{"formula": "RhNiCu", "sg": "Imm2", "xc": "DFT (LDA)", "electronic DOS in a window of about ±0.4 eV centered on the Fermi energy [states/eV per atom]": 1.417, "DOS spin polarization near EF [%]": -21.07, "maximum site-projected spin moment [μ_B]": 0.532}
{"formula": "SSeZr", "case": "2D slab, two layers, parallel, Se over Zr", "xc": "DFT (LDA)", "remark": "doubtful", "CBM depth below vacuum [eV]": 5.47}
{"formula": "orthorhombic CdHgSSe", "sg": "P2221, #17", "case": "1 + 1 superlattice", "xc": "DFT (r2SCAN)", "remark": "doubtful: the gap is so narrow that the bands may be inverted", "direction-averaged hole mass mh (harmonic mean) [m_e]": 0.088}
{"formula": "rhombohedral PdRu", "sg": "R-3m, #166", "case": "1 + 1 superlattice", "xc": "PET-OMAD-S (machine-learned potential)", "volume [A^3/atom]": 13.9}
{"formula": "TiSe2", "case": "sheet, two layers, turned 180°, Se over Se", "xc": "PBE+D3(BJ)", "electronic DOS in a window of about ±0.2 eV centered on the Fermi energy [states/eV per atom]": 0.278, "adhesion energy between the two layers [J m⁻²]": 0.356}
{"formula": "monoclinic Cl4Hf", "sg": "P2/c, #13", "xc": "MACE-MPA-0+D3(BJ) (machine-learned potential)", "volume [A^3/atom]": 27.8, "experimental value": "volume = 27.35 Å³/atom (diffraction)"}
{"formula": "Ba2TeSe", "sg": "P4/mmm", "case": "1 + 1 superlattice", "xc": "CHGNet 0.3.0 (machine-learned potential)", "volume [A^3/atom]": 40.9}
{"formula": "trigonal Au2B4C4InLi", "sg": "P-3m1, #164", "case": "1 + 1 superlattice", "xc": "rVV10", "calculated VBM–CBM gap [eV]": 0.00}
{"formula": "hexagonal C2HfZr", "sg": "P-6m2, #187", "xc": "DFT-PBE", "E_f [eV atom⁻¹]": -0.78}
{"formula": "orthorhombic BrClCsISn", "sg": "Pmmm, #47", "case": "1 + 1 superlattice", "xc": "PET-OMat-S (machine-learned potential)", "Debye temperature (elastic) [K]": 143.2}
{"formula": "half-Heusler GeNiTi", "xc": "DFT (LDA)", "volume [A^3/atom]": 14.2}
{"formula": "CGe", "case": "2D slab, two layers, parallel, C over C", "xc": "hybrid DFT (HSE06)", "calculated lowest direct bandgap [eV]": 2.141}